We ran derived from HSE06, and from the Bethe-Salpeter equation (on r2SCAN's bands, from G0W0's gap), with any spin-orbit correction on K2GeTe4 (P2_1/c, no. 14) and found that its E_opt (lowest bright exciton, with any SOC correction) is 2.10 eV.
When marcasite LiO2 (Pnnm, no. 58) is calculated with DFT-r2SCAN, the net spin moment is 0.00 μ_B/atom.
When Li2MgH4 (Pbam, no. 55) is calculated with Boltzmann equation in r2SCAN+rVV10, the relative coherence contribution to the lattice thermal conductivity at 300 K (BTE, r2SCAN) is 7.15 %, the lattice thermal conductivity anisotropy ratio κ_max/κ_min at 300 K (BTE, r2SCAN) is 1.81, the minimum principal component of κph(300 K) from the BTE at the r²SCAN level is 5.23 W m⁻¹ K⁻¹, the mean relative phonon linewidth at 300 K (BTE, r2SCAN) is 5.08 % and the mean phonon thermal conductivity κph at 300 K calculated using r2SCAN with van der Waals corrections is 6.81 W m⁻¹ K⁻¹.
We ran Boltzmann equation in the hybrid HSE06 on CaAgPO4 (Cmcm, no. 63) and found that its relative coherence contribution to the lattice thermal conductivity at 300 K (BTE, HSE06) is 18.06 %, its maximum-to-minimum directional phonon thermal conductivity ratio at 300 K from HSE06 is 1.61, its lowest principal lattice thermal conductivity κ_lat at T = 300 K with the HSE06 hybrid functional is 1.88 W m⁻¹ K⁻¹, its mode-averaged phonon linewidth normalized by frequency at 300 K with the HSE06 hybrid functional is 4.2 % and its HSE06-BTE ⟨κl⟩ at 300 K is 2.36 W m⁻¹ K⁻¹.
When Li3Sc5O8 (P-4m2, no. 115) (spin-orbit: if heavy) is calculated with anisotropic Eliashberg theory in r2SCAN, the r2SCAN superconducting critical temperature from the anisotropic Eliashberg equations with any spin–orbit coupling (SOC) correction applied is 0.4 K.
We ran r2SCAN with the gap of HSE06, with independent particles on scheelite-type BaWO4 (I41/a) and found that its maximum refractive index over all polarization directions at a wavelength of 450 nm is 1.94.
We ran DFT-r2SCAN on Fe3Rh (Fm-3m, no. 225) and found that its cell volume per atom is 12.6 Å^3/atom.
We ran DFT-r2SCAN on Ba2CdS3 (Pnma, no. 62) and found that its net spin moment is 0.00 μ_B/atom.
We ran HSE06+D3 on Mg2In2TeS4 (P-3m1, no. 164) and found that its calculated band gap Eg is 0.00 eV.
When Y3SnN (Pm-3m, no. 221) is calculated with DFT-r2SCAN, the cell volume per atom is 22.0 Å^3/atom.
We ran HSE06+D3 on PbBiO2Br (I4mm, no. 107) and found that its calculated band gap Eg is 2.60 eV. As measured, PbBiO2Br (I4/mmm) has a band gap of 2.47 eV.
When LaPdGa6 (P4/mmm, no. 123) is calculated with DFT-r2SCAN, the calculated band gap Eg is 0.00 eV.
When AgZn2GaS4 (I-42m, no. 121) is calculated with an optimally tuned hybrid (PBE-based), the tuned short-range exact-exchange mixing parameter is 29.0 % and the Wannier spread Ω of the orbital used for tuning is 2.05 Å².
We ran DFT-PBEsol on YGe2 (Cmmm) and found that its cell volume per atom is 20.6 Å^3/atom.
When Gd2H4S (R-3m, no. 166) is calculated with DFT-r2SCAN, the E_f is -1.15 eV atom⁻¹.
When wolframite-type NiMoO4 (P2/c, no. 13) is calculated with r2SCAN+U, the calculated EP at the smallest direct gap is 0.36 eV, the calculated blueshift of the optical absorption onset from the electronic band gap is 0.11 eV, the optical birefringence at 589 nm is 0.304 and the real refractive index (589 nm) is 2.87.
When Li3Zn2SbO6 (C2/m, no. 12) is calculated with r2SCANh, the optical dielectric constant is 3.44, the lowest zone-centre optical mode frequency is 101 cm⁻¹ and the max. Gamma-point phonon frequency (incl. LO/TO splitting) is 700 cm⁻¹.
When CsSmCdTe3 (Cmcm) is calculated with DD-r2SCANH (remark: 4f levels left out), the DD-r²SCANH Eg(min. direct) − Eg(fundamental) is 0.07 eV.
We ran r2SCAN+rVV10 on RaTe3O8 (P4_2/m, no. 84) and found that its cell volume per atom is 14.2 Å^3/atom.
We ran DFT-r2SCAN on TbTiO3F (P21/c) (remark: 4f moments left out) and found that its net spin moment is 0.00 μ_B/atom.
We ran DFT-r2SCAN on the (21-30) face of Zr5Si3B (P6_3/mcm, no. 193) and found that its E_surf is 2.00 J/m2.
When Sm2Te3 (Pnma, no. 62) is calculated with DFT-HSE06 (remark: 4f levels left out), the calculated smallest direct gap is 0.45 eV. Experimentally, it has a band gap of 0.7 eV.
When Y4Ti3SnO14 (R-3m, no. 166) is calculated with DFT-HSE06, the calculated smallest direct gap is 4.86 eV, the ρ_calc is 5.36 g cm⁻³ and the ΔE vs. competing phases is 6 meV/atom.
We ran DFT-r2SCAN on Mg5Ag2 (Ibam) and found that its K0 is 53 GPa.
When FeB-type YPt (Pnma) is calculated with r2SCAN+rVV10, the net spin moment is 0.00 μ_B/atom.
When the (011) face of Hf3Cu4Si4 (Immm, no. 71) is calculated with DFT-r2SCAN, the E_surf is 1.76 J/m2.
When CsCl-type PdBe is calculated with DFT-r2SCAN, the lowest principal value of ρe-ph at 300 K from r2SCAN with any correction for spin-orbit interaction is 10.09 μΩ·cm.
When BiAs2S4 (P1, no. 1) is calculated with Boltzmann equation in r2SCAN+rVV10, the relative coherence contribution to the lattice thermal conductivity at 300 K (BTE, r2SCAN) is 24.72 %, the lattice thermal conductivity anisotropy ratio κ_max/κ_min at 300 K (BTE, r2SCAN) is 1.91, the minimum principal component of κph(300 K) from the BTE at the r²SCAN level is 0.45 W m⁻¹ K⁻¹, the mean relative phonon linewidth at 300 K (BTE, r2SCAN) is 4.38 % and the r2SCAN BTE lattice thermal conductivity at 300 K, averaged over x, y and z is 0.60 W m⁻¹ K⁻¹.
We ran Boltzmann equation in PBEsol on chalcopyrite ZnSnP2 (I-42d) (temperature: 300) and found that its isotropic average of κph at T = 300 K from the Peierls-Boltzmann equation at the PBEsol level is 39.02 W m⁻¹ K⁻¹, its PBEsol Boltzmann-transport lattice thermal conductivity κl along the lowest-κ direction at 300 K is 38.56 W m⁻¹ K⁻¹, its ratio of highest to lowest directional lattice thermal conductivity at 300 K from the Boltzmann transport equation with PBEsol is 1.04, its average phonon linewidth-to-frequency ratio at 300 K from the Boltzmann transport equation with PBEsol is 0.36 % and its interband tunnelling share of κ_lat at 300 K (Boltzmann equation, PBEsol functional) is 0.40 %. Measurements on it find a thermal conductivity of 4.2 W/(m K) (polycrystal, 300 K, flash thermal diffusivity).
We ran r2SCAN+U on La2CuO4 (Cmce, no. 64) and found that its maximum atomic magnetic moment μ_max is 0.60 μ_B, its μ_0M_s is 0.00 T and its energy advantage of parallel spin alignment over the best alternative arrangement is -181 meV per magnetic atom. Experimentally, it has an ordered moment of 0.5 μB (for Cu, approximate value).
We ran r2SCAN+rVV10 on RbIn2As2 (P63/mmc) and found that its E_f is -0.41 eV atom⁻¹.
We ran DFT-r2SCAN on Ta3W5 (Im-3m, no. 229) and found that its cell volume per atom is 16.5 Å^3/atom.